Calculated properties

LAK run on SnBiSbTe4, isolated sheet, uniaxial strain εyy = +3%, y in-plane and ⊥ shortest lattice vector (remark: doubtful) finished: electron affinity = 4.31 eV
PET-OMat-S (machine-learned potential) run on iron cobalt boride Fe5CoB6 (space group Amm2, #38) (remark: without LO-TO splitting) finished: highest zone-center phonon = 762 cm-1
HSE06 hybrid DFT run on ordered AlTe0.5Se0.5 (space group P-6m2, #187) finished: calculated smallest direct gap = 1.937 eV
DFT (PBEsol) run on purple plague (AuAl2) (space group Fm-3m, #225) finished: elastic constant C44 = 52.53 GPa, Poisson's ratio (Hill average) = 0.339, longitudinal speed of sound in a polycrystal = 4.714 km/s, transverse speed of sound in a polycrystal = 2.326 km/s, elastic Debye temperature = 296.1 K [measured: Debye temperature = 192 K (from 197Au recoil-free fraction, Mössbauer recoil-free fraction)]
DFT (PBEsol) run on L12 Nb3Si finished: volume = 16.5 Å³/atom [measured: volume = 18.79 Å³/atom (diffraction)]
DFT (PBEsol) run on CsCl-type rubidium iodide, at the lattice parameters of KI finished: mean electronic relative permittivity = 3.555 [measured: unstrained RbI (Fm-3m): electronic permittivity = 2.58 (290 K)]
MACE-MPA-0 (machine-learned potential) run on MgTiO3 (magnesium titanate) (space group P4mm, #99), pressure: 2.5 GPa finished: volume = 12.6 Å³/atom [measured: MgTiO3 (R-3) at ambient pressure: volume = 10.25 Å³/atom (diffraction)]
SevenNet-l3i5 (machine-learned potential) run on Sr-Pt-Zn compound SrPtZn (space group Ima2, #46) finished: formation energy = -0.59 eV/atom
WC run on potassium cadmium antimonide KCdSb (space group P6_3mc, #186) (remark: doubtful: it includes the strain energy of another functional's geometry) finished: formation energy = -0.29 eV/atom
SevenNet-l3i5 (machine-learned potential) run on Al2O3 (alumina) (space group P-4m2, #115) finished: lowest optical phonon at the zone centre (negative if imaginary) = -247.7 cm⁻¹
PET-OMAD-S (machine-learned potential) run on hafnium titanium molybdenum silicide Hf2TiMoSi4 (space group Pmmm, #47) finished: lowest optical phonon at the zone centre (negative if imaginary) = -75.62 cm⁻¹
DFT (PBE) run on δ′-dititanium nitride (space group I4_1/amd, #141) finished: volume = 12.8 Å³/atom [measured: volume = 12.58 Å³/atom (diffraction)]
rev-vdW-DF2 run on GeGa2Te4 (space group R-3m), +0.8% biaxial strain in the (0001) plane (remark: doubtful) finished: energy relative to the unstrained cell = 0.834 meV/atom
DFT-LDA run on ZnB2CSi (space group Pmn2_1, #31), pressure: 4.5 GPa finished: density of states within about 0.2 eV of the Fermi level = 0.147 states/eV per atom
PET-OMat-S (machine-learned potential) run on hafnium tungsten zirconium silicide HfWZr2Si4 (space group Pm, #6) finished: formation energy = -0.64 eV/atom
PET-OMat-S (machine-learned potential) run on hafnium niobium nitride HfNb3N4 (space group Imm2, #44), (100) plane strained biaxially by +2% finished: energy relative to the unstrained cell = 15.74 meV/atom, mean in-plane stress, positive in tension = 11.00 GPa
r2SCAN+rVV10 run on Ba2ZrTiO6 (space group Amm2) finished: volume = 13.9 Å³/atom
DFT (PBE) run on Nb2O5 (niobium pentoxide) (space group Pmmn, #59) finished: volume = 14.5 Å³/atom [measured: Nb2O5 (C2/c): volume = 11.91 Å³/atom (diffraction)]
DFT (PBE) run on K6ZnTe4 (space group P63mc), +1% biaxial strain in the (0001) plane finished: electron effective mass = 0.27 m_e
DFT (PBEsol) run on Mg2SiO4 (space group Fd-3m), -1.6% uniaxial strain along [110] finished: electron effective mass = 0.39 m_e
PET-OMat-S (machine-learned potential) run on AuCuIn8 (space group C222), -3% biaxial strain in the (001) plane finished: energy relative to the unstrained cell = 7.552 meV/atom, mean in-plane stress, positive in tension = -1.541 GPa
PET-MAD-S 1.6 (machine-learned potential) run on SnSi2O6 (space group C2, #5), uniaxial [100] strain of +3% finished: volume = 14.4 Å³/atom
r2SCAN meta-GGA run on B11 ZrAg (space group P4/nmm) finished: density of states within about 0.2 eV of the Fermi level = 0.542 states/eV per atom, mean Fermi velocity = 5.047 10⁵ m/s
MACE-MPA-0 (machine-learned potential) run on cobalt nickel silicide Co3Ni4Si4 (space group P3m1, #156) finished: shear modulus (Hill average) = 62.22 GPa, Young's modulus (Hill average) = 169.0 GPa, elastic constant C11 = 326.5 GPa, elastic constant C12 = 212.8 GPa, elastic constant C13 = 109.5 GPa, elastic constant C33 = 297.8 GPa
DFT (PBEsol) run on GeTiO4 (space group F-43m) finished: electron effective mass = 4.28 m_e
DFT-LDA run on Fe2PBr (space group R-3m, #166) finished: magnetic moment = 0.48 μB/atom
GW (G₀W₀@PBE) run on ordered W0.5Mo0.5Se2 (space group P-6m2, #187), (0001) plane strained biaxially by +1.5% finished: calculated band gap = 1.16 eV [measured: W0.5Mo0.5Se2 (monolayer, P63/mmc): optical gap = 1.65 eV (monolayer, 12 K, photoluminescence)]
DFT (PBE) run on ordered Ga0.2In0.8N (space group R3m, #160) finished: formation energy = 0.03 eV/atom
RPBE run on hafnium tungsten nitride HfWN2 (space group Ama2, #40) (remark: doubtful: it includes the strain energy of another functional's geometry) finished: formation energy = -0.98 eV/atom
HSE06@PBE run on ordered GaTe0.125Se0.875 (space group P3m1, #156), under uniaxial strain of +1.5% in the [11-20] direction, other dimensions fixed finished: calculated band gap = 1.10 eV
revPBE+D3(BJ) run on rubidium lead oxide Rb2PbO3 (space group Cmc2_1, #36), (001) plane strained biaxially by -3% finished: calculated band gap = 1.45 eV
DFT (PBE) run on Ni-Au-Cd compound Ni3Au2Cd3 (space group Pmmm, #47), +1.6% (001) biaxial strain, out-of-plane dimension fixed (remark: doubtful) finished: density of states within about 0.2 eV of the Fermi level = 0.437 states/eV per atom